Formula  Symmetry  Case  Functional  Remark  Result  experiment
intermetallic AlCu  R-3m  -  GGA-PBEsol  -  lattice parameter a 2.749 angstrom; length of lattice vector c 12.21 angstrom  -
ordered Ga₀.₄Al₀.₆P  Cm  neutral Ga monovacancy (site 1 of 2), relative to the pure elements, supercell of 30 atoms  MACE-MPA-0 (machine-learned potential)  -  formation energy 2.84 eV  -
ε-In₂S₃ (0001)  -  6.0 Å slab  PET-OMAD-S (machine-learned potential)  -  surface energy γ 0.33 J/m²  -
Li2RhPtGa4  R-3m  neutral Li vacancy, 32-atom cell  r²SCAN+rVV10  -  mean density of states in a window of roughly ±0.4 eV centred on EF 0.328 states/eV per atom  -
lithium barium fluoride (LiBaF₃)  Pm-3m  neutral Ba monovacancy, 40-atom supercell  r²SCAN  -  calculated maximum bandgap in the neighbourhood of the Fermi energy 7.854 eV; calculated HOMO-LUMO energy gap ΔEHL 0.000 eV  undoped LiBaF3 (Pm-3m): optical gap 10.08 eV (single crystal, VUV absorption edge)
titanium platinum silicide (TiPtSi)  Pnma  (010)-oriented surface, 9.4 Å slab  PW91  doubtful: it includes the strain energy of another functional's geometry  surface energy γ 2.19 J/m²  -
Hf₃Zr₃N₆S₂O  Cm  -  r²SCAN  -  O–neighbour distance averaged over the 4 closest atoms 2.429 angstrom; S–neighbour distance averaged over the 4 closest atoms 2.616 angstrom  -
ordered Ge₁.₅Sn₀.₅SiN₄  P1  -  DFT-LDA  -  volume per atom 11.2 Å³/atom  -
WSn2  P6222  (0001) surface, 10.0 Å film  GGA-PBE  -  workfunction 4.20 eV  -
ordered Sn₀.₁Si₀.₄Ge₀.₅  Cm  neutral Si monovacancy (site 2 of 4), 30-atom supercell  GGA-PBEsol  -  mean radial displacement of the defect's first coordination shell (positive outward) -0.285 angstrom; maximum atomic displacement in the host lattice 0.425 angstrom  -
titanium platinum silicide (TiPtSi₂)  Pmc2₁  (010)-oriented surface, 19.9 Å slab  optB86b-vdW  -  mean density of states in a window of roughly ±0.2 eV centred on EF 0.572 states/eV per atom  -
ordered Hf₀.₅Zr₀.₅O₂ (001)  P2₁/c  10.7 Å slab  DFT-LDA  -  EA 3.35 eV  -
Si₂GeO₆  C2  neutral Si on the Ge site, relative to the pure elements, supercell of 36 atoms  MACE-MPA-0 (machine-learned potential)  -  formation energy -3.56 eV  -
intermetallic Au₃Zn (111)  Pm-3m  4.6 Å slab  PBEsol+SOC  doubtful: the k-mesh, or the interpolation on it, may be too coarse  mean density of states in a window of roughly ±0.2 eV centred on EF 0.440 states/eV per atom  -
potassium lithium tantalum oxide (KLi₄TaO₅)  P-1  -  SevenNet-0 (machine-learned potential)  -  elastic-constant Debye temperature TD 447.4 K  -
AuCd-type MoIr  -  -  GGA-PBEsol  -  enthalpy of formation -0.35 eV/atom  -
NbP  I41md  (110) surface, 3.5 Å film  GGA-PBEsol  -  workfunction 4.35 eV  -
wurtzite CdS  P6₃mc  Bi atom occupying a S lattice site, 1 out of 18  GGA-PBEsol  doubtful: the moment doesn't fit the electron count, so bands are partly filled on this k-mesh  cell spin magnetic moment 0.896 Bohr magnetons; highest spin moment of any atom 0.237 Bohr magnetons  -
ordered Ga₀.₂Al₀.₈P  I-4  -  SevenNet-0 (machine-learned potential)  -  G_VRH 30.35 GPa; isotropic Young's modulus in the Voigt–Reuss–Hill (VRH) scheme 81.09 GPa; second-order elastic constant C11 116.9 GPa; second-order elastic constant C12 61.99 GPa; second-order elastic constant C13 68.04 GPa; second-order elastic constant C33 110.7 GPa  -
Be₃ZnS₂Te₂ (11-20)  R3m  3.8 Å slab  GGA-PBE  -  EA 2.83 eV  -
ordered AlIn₀.₅Ga₀.₅NAs  Cmm2  -  RPBE  doubtful: it includes the strain energy of another functional's geometry  excess enthalpy over a mechanical mixture of Cmm2 In₃GaN₂As₂ and Cmm2 Al₃GaN₂As₂ 10.85 meV atom⁻¹  -
MoCrSi2  P21  (001) surface, 14.1 Å film  r²SCAN  -  workfunction 3.99 eV  -
ordered Sn₀.₂₅Ge₀.₇₅Te  R3m  -  PET-OMAD-S (machine-learned potential)  -  enthalpy of formation -0.13 eV/atom  -
copper oxide (CuO)  P4₂/mmc  (101)-oriented surface, 7.6 Å slab  GGA-PBEsol  -  workfunction 5.46 eV  CuO (C2/c): work function 5.34 eV (photoemission)